{"compound": "AlCsS2", "space_group": "C2/c, monoclinic", "system": "+0.8% uniaxial strain along [010]", "method": "rev-vdW-DF2", "V/N [Å³ per atom]": 30.9}
{"compound": "InIr2Sc3", "space_group": "P4/mmm, tetragonal", "method": "HISS", "V/N [Å³ per atom]": 18.6}
{"compound": "Mg3PdIr2", "space_group": "Cmmm, orthorhombic", "method": "MS0", "V/N [Å³ per atom]": 14.8}
{"compound": "MgCd2S3", "space_group": "Imm2, orthorhombic", "method": "DFT-LDA", "V/N [Å³ per atom]": 23.7}
{"compound": "TiSc4O8", "space_group": "C2/m, monoclinic", "system": "-1.5% biaxial strain in the (010) plane", "method": "r2SCAN meta-GGA", "V/N [Å³ per atom]": 11.9}
{"compound": "In3AlBi4", "space_group": "P-4m2", "method": "DFT (PBEsol)", "V/N [Å³ per atom]": 36.4}
{"compound": "CsPbBr3 (cesium lead tribromide)", "space_group": "R-3c, rhombohedral", "system": "-3% biaxial strain in the (0001) plane", "method": "ωB97X", "V/N [Å³ per atom]": 41.0, "measured": "unstrained CsPbBr3 (Pnma): volume 39.66 Å³/atom (293 K, diffraction)"}
{"compound": "Ir2YMgGe2", "space_group": "P-3m1, trigonal", "method": "HSE12s", "V/N [Å³ per atom]": 17.3}